crystal  space group  case  theory  result  experimental value
magnesium gallium sulfide  C2/c  geometry optimized at the r²SCAN-D4 level  r2SCAN meta-GGA  high-frequency dielectric constant 5.21  -
CaB6  Pm-3m  -  BEEF-vdW  isotropic modulus of rigidity 84.7 GPa; aggregate Young's modulus 213 GPa; Poisson's ratio (polycrystalline average) 0.260; elastic tensor component C11 430 GPa; elastic tensor component C12 7.3 GPa; elastic tensor component C13 7.3 GPa  Young's modulus 451.11 GPa (293 K)
rocksalt yttrium monosulphide  -  -  r²SCAN+D4  isotropic modulus of rigidity 49.5 GPa; aggregate Young's modulus 128 GPa; Poisson's ratio (polycrystalline average) 0.292; elastic tensor component C11 251 GPa; elastic tensor component C12 28.3 GPa; elastic tensor component C13 28.3 GPa  shear modulus 48.88 GPa (NaCl type, polycrystal), Young's modulus 125.5 GPa (single crystal, isotropic average of ultrasonic single-crystal elastic constants), Poisson's ratio 0.284 (NaCl type, polycrystal), C11 250 GPa, C12 20 GPa
pentasilver orthoperiodate  R-3c  structure from r2SCAN relaxation  CAM-B3LYP  calculated bandgap energy 4.0 eV  band gap 1.4 eV (optical)